Simulation summary

We ran DFT-r2SCAN on β-Co and found that its DOS within ~0.2 eV of EF is 0.646 states/eV per atom, its mean magnitude of the group velocity on the Fermi surface is 5.394 10⁵ m/s, its electron spin polarization in an energy window around EF is -60.74 %, its Voigt–Reuss–Hill shear modulus is 104.8 GPa, its Young's modulus (Voigt–Reuss–Hill average) is 269.6 GPa and its stiffness matrix element C11 is 282.2 GPa. Experiment gives it a Young's modulus of 199.7 GPa (β (fcc), 298 K) and a C11 of 225 GPa (298 K). Experiment gives Co (hcp (A3), P63/mmc) a shear modulus of 79.92 GPa. We ran optB88-vdW on NbPCl in P3m1, No. 156 and found that its formation energy from the elements is -0.73 eV/atom.